Simulation summary

1. Al4 Ni1 Pt3 (R3), +1% [1-100] uniaxial strain: DFT-PBEsol volume 13.9 Å^3/atom
2. Ag3 In1 (P-3m1): vdW-DF D(E) averaged from about 0.2 eV below to about 0.2 eV above E_F 0.330 states/eV per atom, Fermi velocity averaged over the Fermi surface 11.40 10⁵ m/s
3. Na4Br3Cl (Pm-3m): DFT-PBEsol electron band mass 0.32 m_e
4. ordered Cd0.5Zn0.5Te (P3m1), +0.75% biaxial strain parallel to (0001): DFT-PBE volume 33.2 Å^3/atom
5. Pd (Fm-3m): DFT-PBE bulk modulus K 166 GPa; vs lab value: bulk modulus 189 GPa (isothermal)
6. As1 Bi1 Ni1 Rh1 (P3m1): DFT-PBE D(E) averaged from about 0.2 eV below to about 0.2 eV above E_F 0.678 states/eV per atom, Fermi velocity averaged over the Fermi surface 5.038 10⁵ m/s
7. O3 W1 (P-42_1m): revPBE volume 14.5 Å^3/atom; vs lab value: O3 W1 (P21/c): volume 13.24 Å³/atom (diffraction)
8. ordered Sn0.5Ge0.5Se0.5Te0.5 (Pmn2_1): optB88-vdW formation energy from the elements -0.29 eV per atom
9. Co1 Ru7 (P4/mmm), -0.8% [001] uniaxial strain: SevenNet-l3i5 (machine-learned potential) strain energy per atom 0.369 meV atom⁻¹, uniaxial stress σ (positive in tension) -1.063 GPa
10. ordered Mg0.75Zn0.25O (P4/mmm): SevenNet-l3i5 (machine-learned potential) formation energy from the elements -2.35 eV per atom
11. InCrO3 (Pna21), +1.6% biaxial strain in the (100) plane: DFT-PBE net magnetization 0.60 μ_B/atom
12. Rb2TiF6 (P-3m1): PET-OMat-S (machine-learned potential) volume 17.2 Å^3/atom